Computed values

According to DFT (PBEsol), rhombohedral BaTiO3 [R3m] (-1.5% uniaxial strain along [0001]) has a volume of 12.7 Å³ per atom. When unstrained BaTiO3 (R3m) is measured, the volume is 12.84 Å³/atom (diffraction).
According to MACE-MPA-0 (machine-learned potential), rhombohedral LaY2ScO6 [R3, rhombohedral] has a volume of 14.6 Å³ per atom.
According to PET-OMat-S (machine-learned potential), orthorhombic ordered Hg0.4Zn0.6Se0.2Te0.8 [Imm2, orthorhombic] (+1.5% (001) biaxial strain) has a volume of 31.5 Å³ per atom.
According to DFT (PBE), hexagonal HfZrVRe3 [P6_3mc, hexagonal] (-1.5% (0001) biaxial strain) has a volume of 16.9 Å³ per atom.
At the CHGNet 0.3.0 (machine-learned potential) level, trigonal PbMgSeTe [P3m1, trigonal] (under 1.5 GPa) shows a volume of 32.6 Å³ per atom.
At the DFT (PBEsol) level, tetragonal SrAgSF [P4/nmm, tetragonal] shows a volume of 18.2 Å³ per atom.
At the PET-MAD-S 1.6 (machine-learned potential) level, rhombohedral TiVC2 [R-3m, rhombohedral] shows a volume of 9.6 Å³ per atom.
At the EAM (force field) level, rhombohedral CuAl3 [R-3m, rhombohedral] shows a volume of 15.5 Å³ per atom.
According to DFT (PBEsol), layered LiTiO2 [R-3m] has a volume of 8.8 Å³ per atom.
According to GFN1-xTB (tight binding), trigonal B6As5N [P31m, trigonal] has a volume of 11.7 Å³ per atom.
At the SevenNet-l3i5 (machine-learned potential) level, tetragonal Sr2TiSnO6 [P4/mmm, tetragonal] shows a volume of 13.1 Å³ per atom.
At the PET-OMat-S+D3(BJ) (machine-learned potential) level, tetragonal Pb9TiO11 [P4, tetragonal] (-2.25% (001) biaxial strain) shows a volume of 18.6 Å³ per atom.
According to PET-OMat-S (machine-learned potential), In2PbP2 [Cmcm] (+0.8% uniaxial strain along [100]) has a volume of 25.9 Å³ per atom.
At the MACE-MPA-0 (machine-learned potential) level, rhombohedral Li8ZrO6 [R-3, rhombohedral] shows a volume of 9.2 Å³ per atom.
According to DFT (PBE), trigonal ordered Mg0.25Cd0.25Zn0.5O [P3m1, trigonal] (+0.75% (11-20) biaxial strain) has a volume of 13.5 Å³ per atom.
At the SevenNet-l3i5 (machine-learned potential) level, tetragonal HfNbCN [P4/mmm, tetragonal] shows a volume of 11.6 Å³ per atom.
According to PET-OMat-S+D3(BJ) (machine-learned potential), rhombohedral In6WO12 [R-3, rhombohedral] (+4.5% (0001) biaxial strain) has a volume of 13.3 Å³ per atom. In experiments on unstrained In6WO12 (R-3), the volume is 12.19 Å³/atom (diffraction).
At the DFT (r2SCAN) level, monoclinic HfPd2NiSi4 [Pm, monoclinic] shows a volume of 15.0 Å³ per atom.
At the DFT (PBEsol) level, ZnGeSn2N4 [I-4] (-0.8% biaxial strain in the (001) plane) shows a volume of 13.9 Å³ per atom.
According to DFT (PBE), rhombohedral CsNbF6 [R-3, rhombohedral] has a volume of 20.4 Å³ per atom. In the lab, CsNbF6 (R-3) shows a volume of 18.22 Å³/atom (diffraction).
At the DFT (r2SCAN) level, tetragonal V2Al [P4_2/mnm, tetragonal] (-1.2% (001) biaxial strain) shows a volume of 13.6 Å³ per atom.
According to MACE-MPA-0 (machine-learned potential), tetragonal ZrAl [P4/mmm, tetragonal] (+1.6% axial strain in the [001] direction) has a volume of 19.4 Å³ per atom.
At the MS2 level, hexagonal Cu2Bi [P6_3/mmc, hexagonal] (under 6 GPa) shows a volume of 16.2 Å³ per atom.
According to DFT (PBEsol), cubic BaPbLaPO6 [F-43m, cubic] has a volume of 13.5 Å³ per atom.
According to DFT (PBEsol), rhombohedral TiCrC2 [R-3m, rhombohedral] (+1.5% (0001) biaxial strain) has a volume of 9.1 Å³ per atom.
According to DFT (PBEsol), SnSi4C5 [R3m] (+1.5% biaxial strain in the (0001) plane) has a volume of 11.7 Å³ per atom.
According to DFT (PBE), GaB2P3 [I-4m2] has a volume of 14.4 Å³ per atom.
At the DFT (LDA) level, hexagonal TaMoS4 [P-6m2, hexagonal] (-0.75% (0001) biaxial strain) shows a volume of 17.3 Å³ per atom.
According to DFT (PBEsol), rhombohedral LaAlO3 [R-3c] has a volume of 10.8 Å³ per atom. In experiments on LaAlO3 (R-3c), the volume is 10.85 Å³/atom (diffraction).
At the DFT (PBE) level, trigonal CoHgAsBr [P3m1, trigonal] shows a volume of 23.4 Å³ per atom.
At the r²SCAN+D3(BJ) level, hexagonal ordered W0.75Mo0.25S2 [P-6m2, hexagonal] shows a volume of 17.9 Å³ per atom.
At the DFT (r2SCAN) level, cubic Pb2FeTaO6 [Fm-3m, cubic] (treated as non-magnetic) shows a volume of 12.0 Å³ per atom.